Calculated properties

half-Heusler TaFeSb
functional: DFT (PBEsol)
frequency of the lowest Γ-point optical mode (negative values denote imaginary frequencies): 184.2 cm^-1
mean electronic dielectric constant ε$_{∞}$: 20.99
lattice thermal conductivity at 300 K, averaged over x, y and z: 29.40 W/(m K)
Tr(κ$_{L}$)/3 at 300 K with zero isotopic mass variance: 29.64 W/(m K)
orientationally averaged refractive index in the long-wavelength limit: 4.581
birefringence n$_{∥}$ − n$_{⊥}$ relative to the optic axis: 0.000
experimental value: thermal conductivity = 8.8 W/(m K) (polycrystal, 295 K, laser flash)

ScZrTi$_{2}$As$_{2}$ (space group I4mm)
functional: r2SCAN meta-GGA
frequency of the lowest Γ-point optical mode (negative values denote imaginary frequencies): 132.2 cm^-1